DFT (PBEsol) run on Br2Hg5O4 in Ibam, neutral point defect V_{O}, 44-atom simulation cell finished: mean radial displacement of the defect's first coordination shell (positive outward) = -0.381 angstrom, greatest distance moved by any host atom = 0.480 angstrom
DFT-LDA run on TaNi2P2, (11-20) film, about 15 Å thick (on the ordered crystal's own axes) finished: WF = 5.04 eV
MACE-MPA-0 (machine-learned potential) run on Sr2IrZn in R3m finished: incompressibility = 25 GPa
r2SCAN meta-GGA run on Ni3Ti2 in Cmcm, point defect Pt_{Ni} (next to 7 Ni and 5 Ti), 8.33% Pt-doped finished: DOS near EF (about ±0.4 eV) = 0.714 states/eV per atom
mBEEF run on GaHf6InN in P3m1 finished: V/N = 18.4 A^3/atom
DFT-LDA run on C2FKO6Pb2 in P6_3/mmc, isolated sheet, number of layers: 2 finished: harmonic average of the effective mass of holes over crystal directions = 1.843 m₀
HSE06 hybrid DFT run on uranium dinitride in Fm-3m finished: calculated largest energy gap near the Fermi level = 1.479 eV, calculated gap between the highest occupied and lowest unoccupied levels = 1.479 eV
DFT-LDA run on Ag8Sb in I4/mmm, (100)-oriented surface, d_slab = 4.3 Å (remark: doubtful: it includes the strain energy of another functional's geometry) finished: specific surface energy = 1.40 J/m^2
HSE06 hybrid DFT run on IrSiZr in Pnma, (100)-oriented surface, d_slab = 13.0 Å finished: calculated bandgap energy = 0.00 eV; vs experiment: bulk IrSiZr (Pnma): band gap = 0 eV (a metal, no gap)
r²SCAN+D3(BJ) run on Hf2S2Se4V in Cm finished: formation energy = -1.37 eV/atom
SevenNet-0 (machine-learned potential) run on Cd6S5Se in P-4m2, point defect Hg_{Cd} (site 1 of 3), substituted fraction x = 1/12 finished: substitution energy = 1.06 eV
HSE06 hybrid DFT run on ordered Ta2Ga0.5Al0.5C in P-6m2 finished: calculated bandgap energy = 0.00 eV
PET-OMat-S (machine-learned potential) run on Mo2NbSe6, neutral point defect V_{Se} (next to 3 Mo) in a sheet, 27 atoms per supercell, pure elements as reference finished: formation energy E_f = 3.12 eV
r2SCAN meta-GGA run on Al2As5BIn2 in R3m, neutral point defect V_{In} (site 2 of 2), 40-atom simulation cell finished: mean radial displacement of the defect's first coordination shell (positive outward) = -0.368 angstrom, greatest distance moved by any host atom = 0.455 angstrom
MS1 run on ordered Sn0.5Ge0.5Te in Pm, neutral point defect V_{Te} (site 4 of 4), 32 atoms per supercell, pure elements as reference (remark: doubtful: it includes the strain energy of another functional's geometry) finished: formation energy E_f = 1.48 eV
GW (G0W0 from r²SCAN) run on akimotoite (magnesium metasilicate) in R-3, point defect Pb_{Mg}, substituted fraction x = 1/8 finished: calculated largest energy gap near the Fermi level = 6.787 eV, calculated gap between the highest occupied and lowest unoccupied levels = 6.787 eV; vs experiment: undoped MgSiO3 (enstatite, Pbca): band gap = 8.8 eV (300 K, normal-incidence specular reflectance)
EAM (force field) run on MgPd8 in I4/mmm finished: incompressibility = 162 GPa
r²SCAN+SOC run on ordered Sn0.4Si0.6 in Cm, neutral point defect H_{i}, 30-atom simulation cell finished: DOS near EF (about ±0.4 eV) = 0.130 states/eV per atom
r2SCAN meta-GGA run on Mo2TaW in Immm, (010)-oriented surface, d_slab = 9.0 Å finished: WF = 4.68 eV
MACE-MPA-0 (machine-learned potential) run on tantalum diboride in P-3m1, point defect Ni_{Ta}, substituted fraction x = 1/18 finished: substitution energy = 1.95 eV
BEEF-vdW run on ZnCdAs8 in P-1 finished: V/N = 24.7 A^3/atom
r²SCAN+D3(BJ)-ATM+SOC run on Cd3S2Te in Imm2, (010)-oriented surface, d_slab = 6.4 Å (remark: doubtful: it includes the strain energy of another functional's geometry) finished: specific surface energy = 0.56 J/m^2
DFT (PBEsol) run on K2SbTe4Y in P2/m, neutral point defect V_{Y}, 32-atom simulation cell (remark: doubtful: the moment doesn't fit the electron count, so bands are partly filled on this k-mesh) finished: total spin moment per cell = 2.308 μ_B, largest on-site spin moment = 0.170 μ_B
DFT (PBEsol) run on Mg5PdCu4 in P4/mmm, (110) surface, 4.4 Å film finished: WF = 3.64 eV
BEEF-vdW run on Ti3AlP in Cmcm finished: formation energy = -0.57 eV/atom
DFT-LDA run on Ir4Nb5Pd in P4/mmm, (110)-oriented surface, d_slab = 6.0 Å finished: WF = 4.17 eV
r2SCAN meta-GGA run on As2BaHfO8 in P-3, point defect Ge_{As}, substituted fraction x = 1/6 finished: total spin moment per cell = 1 μ_B, largest on-site spin moment = 0.500 μ_B
HSE06 hybrid DFT run on RuB in P-6m2, (11-20) surface, 8.5 Å film finished: WF = 4.19 eV
r²SCAN+SOC run on ordered Ga1.5Al0.5NAs in Cm, (010)-oriented surface, d_slab = 5.3 Å finished: conduction band minimum below the vacuum level = 4.24 eV
HSE06+D3(BJ) run on Bi2GaSb3Te9 in Cm finished: calculated bandgap energy = 0.23 eV
r²SCAN-L run on BaSr4Zn in P4/mmm finished: DOS near EF (about ±0.2 eV) = 1.349 states/eV per atom
DFT (PBEsol) run on Ag3CuHg2S4Se4Sn2 in P1 finished: formation energy = -0.23 eV/atom